With GGA-PBE, we obtain for the (100) surface of orthorhombic LaO$_3$Sc (Pnma, no. 62) (11.5 Å thick film) an electron affinity (EA) of 1.72 eV.
Calculations on the (010) surface of Ba$_2$LaO$_6$Ta (C2/m, no. 12) (9.2 Å thick film) with HSE06@PBE yield an ionisation energy of 6.24 eV.
With GGA-PBEsol, we obtain for Cd substituting for Ga in GaNO$_4$ (I-4, no. 82) (site fraction 1/4) a substitution energy of 3.21 eV.
With GGA-PBEsol, we obtain for the (110) surface of 3C-CSi (hydrogen-terminated film, 6.2 Å thick) an electron affinity (EA) of 2.80 eV.
Calculations on a neutral Ge-on-Si antisite (site 1 of 5) in C$_3$Ge$_2$Si$_5$ (Cm, no. 8) (30-atom host supercell) with GGA-PBE yield a mean density of states in a window of roughly ±0.4 eV centred on E$_F$ of 0.227 states/eV per atom.
Calculations on the (010) surface of Ga$_2$S$_2$Se (Cc, no. 9) (13.1 Å thick film) with rev-vdW-DF2 (remark: doubtful: it includes the strain energy of another functional's geometry) yield a specific surface energy of 0.55 J/m2.
With r2SCAN+rVV10, we obtain for HfS$_2$Te$_2$W (P-6m2, no. 187) a mean density of states in a window of roughly ±0.4 eV centred on E$_F$ of 0.394 states/eV per atom.
Calculations on AsCoNiSb (P3m1, no. 156) with GGA-PBEsol yield a mean density of states in a window of roughly ±0.2 eV centred on E$_F$ of 0.619 states/eV per atom and a mean Fermi velocity ⟨v$_F$⟩ of 4.690 10⁵ m/s.
Calculations on a substitutional N dopant (site 1 of 2) in graphite (C) (P6$_3$/mmc, no. 194) (site fraction 1/36) with rev-vdW-DF2 yield a lattice parameter along the a axis of 2.461 Å, a cell length c of 6.591 Å, a ⟨d⟩ from the doped site to its 3 NNs of 1.412 Å and a relative change in mean atomic volume of -0.254 %.
With r²SCAN, we obtain for TiNb2Co4Al5 (Pm) a cell volume per atom of 13.7 Å³/atom.
With PET-OMat-S (machine-learned potential), we obtain for C$_2$Hf$_4$N$_3$Zr (Imm2, no. 44) a G$_{VRH}$ of 161.6 GPa and a VRH-averaged elastic modulus E of 396.2 GPa.
With PBEsol+D3(BJ), we obtain for the (311) surface of α-Sn (Fd-3m) (10.0 Å film, hydrogen-capped) an electron affinity (EA) of 4.39 eV.
Calculations on P substituting for Sb (site 3 of 6) in AlInSb$_2$ (P3m1, no. 156) (site fraction 1/18) with GGA-PBEsol yield a lattice parameter along the a axis of 4.457 Å, a cell length c of 21.84 Å, a ⟨d⟩ from the doped site to its 4 NNs of 2.569 Å and a relative change in mean atomic volume of -1.729 %.
With PET-OMAD-S+D3(BJ) (machine-learned potential), we obtain for an ultrathin sheet of PtS$_2$ (P-3m1, no. 164) (2-layer stack) a cleavage energy of 0.97 J/m2.
Calculations on the (010) surface of GeO$_4$Ti (Cmmm, no. 65) (13.0 Å thick film) with GGA-PBE yield an electron affinity (EA) of 6.34 eV.
With revPBE, we obtain for H$_2$LiN (C2, no. 5) a calculated widest gap in the density of states around E$_F$ of 3.088 eV and a calculated energy gap between occupied and unoccupied states of 3.088 eV.
Calculations on tetragonal O$_3$SrTi (I4/mcm, no. 140) with HSE03 yield a calculated widest gap in the density of states around E$_F$ of 3.231 eV and a calculated energy gap between occupied and unoccupied states of 3.231 eV. In experiments on it, the band gap is 3.26 eV (perovskite, single crystal, 3 K, optical absorption).
Calculations on Se substituting for S in Ni$_2$S$_2$Tl (I4/mmm, no. 139) (site fraction 1/10) with LAK yield a mean density of states in a window of roughly ±0.4 eV centred on E$_F$ of 0.891 states/eV per atom.
Calculations on the (11-20) surface of CoTe (P6$_3$/mmc, no. 194) (3.9 Å thick film) with GGA-PBE yield a mean density of states in a window of roughly ±0.4 eV centred on E$_F$ of 0.878 states/eV per atom.
With GGA-PBE, we obtain for the (11-20) surface of BaPbSSe (R3m, no. 160) (9.0 Å thick film) a specific surface energy of 0.36 J/m2.
With GGA-PBEsol, we obtain for Ta substituting for Hf in LiYHfZr (P3m1) (25% Ta) a lattice parameter along the a axis of 3.193 Å, a cell length c of 10.57 Å, a ⟨d⟩ from the doped site to its 12 NNs of 3.116 Å and a relative change in mean atomic volume of -1.967 %.
Calculations on an ultrathin sheet of Br$_6$CdGe (R3, no. 146) (2-layer stack) with LDA yield a calculated minimum direct band gap of 1.346 eV.
Calculations on NbW$_4$ (R-3m, no. 166) with GGA-PBE yield a lattice parameter along the a axis of 4.531 Å and a cell length c of 13.88 Å.
Calculations on a neutral Rb vacancy defect (site 2 of 2) in O$_3$Rb$_2$Sn$_2$ (R-3m, no. 166) (28 atoms per supercell, pure elements as reference) with LDA (remark: doubtful: it includes the strain energy of another functional's geometry) yield an E$_f$ of 3.12 eV.